## PdNiGe2 (P21/m)
r2SCAN results
N(E) within ~0.2 eV of E_F: 0.325 states/eV per atom

## rubidium hexafluorobromate(V) (R-3m, no. 166), on the lattice of CsBrF6
PBEsol results
remark: doubtful
⟨d⟩ from the Rb site to its 12 NNs: 3.260 Å

## Pt5SnP (P4/mmm, no. 123)
MACE-MPA-0 (machine-learned potential) results
ΔH_f: -0.4 eV/atom

## GdSc2ZnN (P4/mmm)
HISS results
speed of sound (shear waves, polycrystal): 3.628 km/s
θ_D from the mean sound velocity: 448.5 K

## Sn3Ge12Pb (P3m1), -1% uniaxial strain along [11-20]
r2SCAN results
unit-cell edge length a: 4.189 Å
length of lattice vector c: 27.58 Å
ρ_calc: 5.726 g/cm^3
average nearest-neighbor distance: 2.522 Å
shortest center-to-vertex distance in the Pb coordination polyhedron: 2.645 Å
longest Pb bond length in the first coordination shell: 2.700 Å

## tungsten diboride (R-3m, no. 166)
HSE06 results
bulk modulus: 333 GPa
experiment: WB2 (P63/mmc): bulk modulus = 349 GPa (powder, ultrasonic)

## SnSi6C2Ge5 (R3m, no. 160), at 4.5 GPa
r2SCAN results
V/N: 18 Å³ per atom

## Sc5RuAu4 (P4/mmm, no. 123)
LDA results
N(E) within ~0.2 eV of E_F: 0.715 states/eV per atom